When Sn₂S₃Se [P3m1, No. 156] (+2% biaxial strain in the (0001) plane) is calculated with rev-vdW-DF2, the volume is 24 Å³ per atom. We ran PET-OMat-S (machine-learned potential) on Cs4Cu2PSb [Amm2] and found that its volume is 38 Å³ per atom. We ran BEEF-vdW on RhSBr [P3m1, No. 156] and found that its volume is 23 Å³ per atom. When AcInOS₂ [P4/nmm, No. 129] is calculated with r²SCAN, the volume is 22 Å³ per atom. We ran PET-OMat-S (machine-learned potential) on Co₂Pt₂Ni₇ [C2/m, No. 12] and found that its volume is 12 Å³ per atom. When Sn₃Se₄Te₂ [P3m1, No. 156] is calculated with rev-vdW-DF2, the volume is 28 Å³ per atom. We ran PET-OMat-S+D3(BJ) (machine-learned potential) on Hg3Zn3S4Se2 [P3m1] (-0.75% uniaxial strain along [11-20]) and found that its volume is 24 Å³ per atom. When Zr₂PdCu₃Al₂ [P3m1, No. 156] is calculated with GGA-PBEsol, the volume is 16 Å³ per atom. We ran r²SCAN on Ag₂HgGeS₂Se₂ [Fmm2, No. 42] and found that its volume is 25 Å³ per atom. We ran TM on RhCo₂Ni₂Al₅ [P4/mmm, No. 123] (remark: doubtful: the cell isn't fully relaxed) and found that its volume is 12 Å³ per atom. When Sr₂TaNO₃ [Immm, No. 71] (at 8 GPa) is calculated with HSE, the volume is 14 Å³ per atom. When Li₂CeN₂ [P3̄m1, No. 164] is calculated with PET-OMat-S (machine-learned potential), the volume is 12 Å³ per atom. We ran PET-OMAD-S (machine-learned potential) on Ag₁₂In₃Bi [Im3̄m, No. 229] and found that its volume is 18 Å³ per atom. When C₃Si [Pmma, No. 51] (+4.5% biaxial strain in the (001) plane) is calculated with Tersoff (force field) (remark: doubtful: it relaxed to a cell whose proportions differ from the given one's by over 8%), the volume is 9 Å³ per atom. We ran r²SCAN on UNi₂In [Fm3̄m, No. 225] (+2.4% biaxial strain in the (001) plane) and found that its volume is 17 Å³ per atom. When Ge₂Si₉C₅ [R3m, No. 160] is calculated with PET-OMAD-S (machine-learned potential), the volume is 14 Å³ per atom. When Au₄Ag₄Ge [I4/mmm, No. 139] is calculated with HSE, the volume is 18 Å³ per atom. We ran SCAN on Ni2SiGe [Fm-3m] (at 12 GPa) and found that its volume is 11 Å³ per atom. We ran r²SCAN on Zr3AlN [Cmcm] (+2% uniaxial strain along [010]) and found that its volume is 18 Å³ per atom. We ran WC on TiPtNi₂Si₄ [Pm, No. 6] (-2% uniaxial strain along [001]) and found that its volume is 14 Å³ per atom. When SrBi2S4 [Cmcm] is calculated with MACE-MPA-0+D3(BJ) (machine-learned potential), the volume is 26 Å³ per atom. When NaScS₂ [P6₃/mmc, No. 194] is calculated with TM, the volume is 20 Å³ per atom. In experiments on WCl6 (R-3), the volume is 25.50 Å³/atom (diffraction). When WCl6 [R-3] is calculated with r²SCAN+rVV10, the volume is 25 Å³ per atom. We ran r²SCAN on LiLu2FeO6 [R-3] (spins parallel) and found that its volume is 10 Å³ per atom. We ran DFT-LDA on PbSn2Se2Te [P3m1] and found that its volume is 28 Å³ per atom. We ran PET-OMat-S (machine-learned potential) on URuGa [P6̄2m, No. 189] and found that its volume is 18 Å³ per atom. When YInSTe [R3̄m, No. 166] is calculated with r²SCAN+rVV10, the volume is 29 Å³ per atom. We ran GGA-PBEsol on CuSnBi [R3̄m, No. 166] (at 3 GPa) and found that its volume is 23 Å³ per atom. We ran r²SCAN+rVV10 on Al8Sn [I4/mmm] and found that its volume is 17 Å³ per atom. When Ni₇Cu₂ [P3̄1m, No. 162] is calculated with GGA-PBEsol, the volume is 11 Å³ per atom. When Pd₆NiAl₂ [Fmmm, No. 69] is calculated with SevenNet-0 (machine-learned potential) (remark: doubtful: it relaxed to a cell whose proportions differ from the given one's by over 8%), the volume is 14 Å³ per atom. We ran r²SCAN on NbMn₂Ga [Fm3̄m, No. 225] (spins ferromagnetic) (remark: doubtful) and found that its volume is 15 Å³ per atom.